DFT results

Calculations on Hg3SSe2 (P3m1, trigonal) with Stillinger-Weber (force field) yield a volume per atom of 27 A^3/atom.

Calculations on Y2Al3Si2 (C2/m, monoclinic) (biaxially strained by -1.2% in the (100) plane) with r2SCAN yield a volume per atom of 19 A^3/atom. In experiments on unstrained Y2Al3Si2 (C2/m), the volume is 19.11 Å³/atom (293 K, diffraction).